Calculated properties

LDA predicts that the (11-20) surface of CdSiNSb (P3m1) (7.8 Å film) (remark: doubtful: it includes the strain energy of another functional's geometry) has a surface energy γ of 0.47 J/m^2. Experiment gives bulk Te (hexagonal, P3121) a band gap of 0.33 eV. HSE06+D3(BJ) gives the (0001) surface of trigonal Te (P3121) (10.0 Å film) a theoretical E$_g$ of 0.00 eV. RPBE predicts that the (100) face of In$_3$Ga$_2$P$_3$As$_2$ (Imm2) (6.2 Å film) has an IP of 4.86 eV. PBEsol gives In incorporated on the Zn sublattice in TiPdZn$_2$ (P4/mmm) (12.5% In) an electronic density of states near the Fermi level (within about 0.4 eV) of 0.727 states/eV per atom. PBEsol gives O substituting for N (next to 6 Ti) in Ti3InN4 (Pm-3m) (1 in 16) (remark: doubtful) a substitution energy of -2.08 eV. HSE06@PBE gives a two-dimensional crystal of SnZnSSe (R3m) (2 layers) (remark: doubtful) an electron affinity χ of 3.76 eV. Experiment gives CrSiTe3 (R-3) an ordered moment of 2.8 μB (rhombohedral van der Waals layered, single crystal, for Cr, 2 K, isothermal magnetization). r2SCAN+rVV10 predicts that CrSiTe$_3$ (R-3) has a largest atomic spin magnetic moment of 3.300 μ_B. PBE gives the (11-20) face of GeSi$_5$ (P3m1) (7.8 Å film, hydrogen-capped) a surface energy referenced to the bulk and molecular H$_2$ of 0.153 J/m^2. GFN1-xTB (tight binding) predicts that GeCSi$_6$ (Pm) has an average volume per atom of 19.2 Å^3/atom. PET-OMat-S (machine-learned potential) predicts that Ni$_2$GaAs (Pmn2$_1$) has a K$_0$ of 129 GPa. RPBE gives the (001) face of rock-salt TiN (Fm-3m) (8.4 Å film) an electronic density of states near the Fermi level (within about 0.2 eV) of 0.554 states/eV per atom. PBEsol predicts that the (11-20) face of Ga$_3$AlP$_3$As (R3m) (3.9 Å film) has an electron affinity χ of 3.82 eV. PET-MAD-S 1.6 (machine-learned potential) gives IrPtCu$_2$Al$_8$ (P422) a ΔH$_f$ of -0.46 eV/atom. rev-vdW-DF2 gives CuAu-ordered InGaSb2 (P-4m2) an average volume per atom of 33.4 Å^3/atom. PBEsol gives Cl incorporated on the O sublattice (site 3 of 4) in Mg$_3$ZnO$_4$ (Pmm2) (1 in 16) a cell parameter a of 3.551 Å, a b of 4.326 Å, a lattice parameter c of 6.125 Å, an average of the 5 shortest interatomic distances from the doping site of 2.380 Å and a volumetric strain based on volume per atom of 5.718 %. revPBE+D3(BJ) gives Pb$_2$Ge$_5$Si$_5$ (P3m1) an electronic density of states near the Fermi level (within about 0.4 eV) of 0.105 states/eV per atom. r2SCAN gives vanadium incorporated on the Sn sublattice in SnSi$_2$Ge$_3$ (P3m1) (1 in 4) an electronic density of states near the Fermi level (within about 0.4 eV) of 0.156 states/eV per atom, a spin polarization near E$_F$ of 30.73 %, a total spin moment m$_s$ of the cell of 1.588 μ_B and a largest atomic spin magnetic moment of 1.872 μ_B. PBE+D3(BJ) predicts that a two-dimensional crystal of WMoSe$_4$ (C2/m) (2 layers) has a cleavage energy of 0.58 J/m^2. PBEsol predicts that NaLi$_3$Nb$_4$O$_{12}$ (R3) has a density of 4.611 g/cm^3, an average distance from each atom to its closest neighbor of 1.938 Å, a cell parameter a of 5.238 Å, a lattice parameter c of 27.62 Å, a mean Li–neighbor distance (6 nearest neighbors) of 2.183 Å and a mean Na–neighbor distance (6 nearest neighbors) of 2.350 Å. PBEsol predicts that TiTaAl$_4$ (Amm2) has an average volume per atom of 15.7 Å^3/atom. LDA predicts that the (100) surface of Pd2InAs (Pmn21) (5.3 Å film) has a work function of 4.72 eV. GFN1-xTB (tight binding) gives Ti$_7$NbC$_4$ (R3m) a K$_0$ of 200 GPa. PET-OMat-S+D3(BJ) (machine-learned potential) predicts that the (111) surface of cubic Ag2O (Pn-3m) (10.9 Å film) has a surface energy γ of 0.73 J/m^2. LDA gives InAlSbP (Cm) a mean Sb–neighbor distance (4 nearest neighbors) of 2.699 Å and a mean P–neighbor distance (4 nearest neighbors) of 2.470 Å. AM05 gives Co incorporated on the Fe sublattice in FePtNi$_6$ (Fm-3m) (1 in 4) (remark: doubtful: it includes the strain energy of another functional's geometry) a substitution energy of 0.40 eV. WC predicts that B incorporated on the N sublattice (site 2 of 2) in Hf$_4$CN$_3$ (I4/mmm) (16.7% B) has an electronic density of states near the Fermi level (within about 0.4 eV) of 0.228 states/eV per atom. PW91 predicts that Ag$_6$AsPO$_8$ (P23) (remark: doubtful) has an electronic density of states near the Fermi level (within about 0.4 eV) of 0.057 states/eV per atom. PBEsol predicts that the (100) face of HfTiSi$_2$ (Pmn2$_1$) (5.5 Å film) has a work function of 4.01 eV. PBEsol gives TiCd (P4/nmm) an electronic density of states near the Fermi level (within about 0.2 eV) of 0.574 states/eV per atom. MACE-MPA-0 (machine-learned potential) gives a neutral vacant Ti site (next to 3 C and 3 N) in Hf$_3$Ti$_3$C$_2$N$_4$ (Cm) (36-atom cell, from the pure elements) an E$_{form}$ of 4.57 eV. PBE predicts that LaPd2Si2 (I4/mmm) has an electronic density of states near the Fermi level (within about 0.2 eV) of 0.516 states/eV per atom. PET-MAD-S 1.6 (machine-learned potential) predicts that Ta$_2$VC$_3$ (Immm) has a modulus of rigidity (Hill average) of 159.3 GPa, a modulus of elasticity (Hill average) of 394.2 GPa, a Poisson's ratio (Voigt–Reuss–Hill average) of 0.237, a polycrystalline longitudinal sound velocity of 6.231 km/s, a transverse elastic wave velocity in the polycrystal of 3.657 km/s and a θ$_D$ from elastic constants of 552.4 K.